DFT results

Crystal, Symmetry, Case, experiment, Method, Remark, Result
InLiO2, P63/mmc, -, -, r²SCAN, -, average electron effective mass 0.33 mₑ
HfZr5C6, P6/mmm, -, -, HISS+SOC, -, atomic volume 13.3 Å3/atom
MnPd2Sb, Fm-3m, cell parameters taken from MnNi2Sb, -, DFT-LDA, -, calculated electronic band gap 0.00 eV
B4InNP4, R3m, cell parameters taken from GaB4NP4, -, DFT-LDA, -, N(E) within ~0.2 eV of E_F 0.237 states/eV per atom
Mn4NiPd3, I4/mmm, -, -, GGA-PBEsol, -, "N(E) within ~0.2 eV of E_F 0.514 states/eV per atom; spin polarization near the Fermi level -45.32 %; largest local magnetic moment (spin contribution) 3.766 μ_B; E_MCA (positive: easy axis, negative: easy plane) 0.003 meV atom⁻¹; MCA energy density (+ easy axis, − easy plane) 0.038 MJ/m³; orbital moment of the most magnetic element 0.010 μ_B"
CTaTi2, P63/mmc, under 20 GPa, -, HSE, -, N(E) within ~0.2 eV of E_F 0.589 states/eV per atom
Al8Ni3Rh3Ru2, P4/mmm, +1% (001) biaxial strain, -, r²SCAN, -, unit-cell edge length a 4.180 angstrom; cell parameter along the c axis 11.77 angstrom; mass density 7.289 g/cm³; ⟨d_NN⟩ 2.551 angstrom; d_min(Ni–first shell) 2.545 angstrom; first-shell Ni bond distance (max.) 2.551 angstrom
BaGe7P12, R-3, +1% (0001) biaxial strain, -, GGA-PBEsol, -, calculated direct band gap 1.111 eV
La4Pb3, R-3, -, La4Pb3 (I-43d): volume 33.81 Å³/atom (diffraction), r²SCAN, doubtful, atomic volume 35.7 Å3/atom
Pd7PbP2, I4/mmm, -, -, GGA-PBEsol, without LO-TO splitting, highest-frequency Γ mode without LO–TO splitting 331 cm^-1
Ca3Ag4In2, C2/m, -2.4% uniaxial strain along [100], -, SevenNet-l3i5 (machine-learned potential), -, atomic volume 24.7 Å3/atom
CrRh2Pb, I4/mmm, +1% biaxial strain in the (001) plane, -, PET-OMat-S (machine-learned potential), -, atomic volume 16.3 Å3/atom
Cd2Pt6Si, C2/m, -, -, r²SCAN, -, atomic volume 16.9 Å3/atom
Au2Lu, Cmmm, cell parameters taken from UAu2, -, AM05+SOC, -, calculated electronic band gap 0.00 eV
Mo3S7SeV, P3m1, -, -, r²SCAN, -, N(E) within ~0.4 eV of E_F 0.102 states/eV per atom; spin polarization near the Fermi level -46.42 %; largest local magnetic moment (spin contribution) 0.950 μ_B
AgBr3, R-3m, -, -, GW (G₀W₀@HSE06), -, calculated electronic band gap 2.03 eV
NaRhS2, R-3m, -, -, GGA-PBEsol, doubtful, ε_∞ (isotropic average) 11.54; orientationally averaged refractive index in the long-wavelength limit 3.397
CuNiSiSr, R3m, -, -, PBEsol+DMFT, -, calculated electronic band gap 0.00 eV
AuCuNi2Sn4, P-31m, -, -, r²SCAN, -, formation enthalpy -0.15 eV per atom
CaAuGe2, Cmcm, -, -, r²SCAN, -, formation enthalpy -0.49 eV per atom
In4AlP4Sb, Imm2, at 1 GPa, -, HSE, -, calculated direct band gap 1.103 eV; median photon energy of the optical transitions 4.697 eV
C12H16CdN2S8, C2/m, +1.6% biaxial strain in the (010) plane, -, r2SCAN+rVV10, doubtful, m_h* (harmonic average over directions) 2.882 mₑ
HfSeTe, C2, -, -, r2SCAN+D3(BJ), -, formation enthalpy -1.07 eV per atom
In3B3N4P2, Amm2, -, -, rev-vdW-DF2, -, atomic volume 15.6 Å3/atom
Se4SnTi, P-42c, under 4.5 GPa, -, rSCAN, -, N(E) within ~0.4 eV of E_F 0.181 states/eV per atom
HS2V, R3m, uniaxially strained by +3% along [1-100], -, DFT-LDA, -, calculated direct band gap 1.905 eV
S4TiW, Cm, -, -, HSE06+D3(BJ), -, calculated electronic band gap 0.00 eV
As2O2S, P1, ordered P1 structure with 44% unlike-atom pairs, -, GW (G₀W₀@HSE06), -, calculated electronic band gap 4.64 eV
Ag9NiTa2, P4/mmm, -, -, HISS, doubtful, largest local magnetic moment (spin contribution) 1.857 μ_B
InGa2AlP4, I-4, -, -, SCAN, -, formation enthalpy -0.50 eV per atom
Ti6CoPt, I4/mmm, -, -, GGA-PBEsol, -, atomic volume 15.2 Å3/atom
AuCd2LaPt, P4/nmm, -, -, r²SCAN, -, calculated electronic band gap 0.00 eV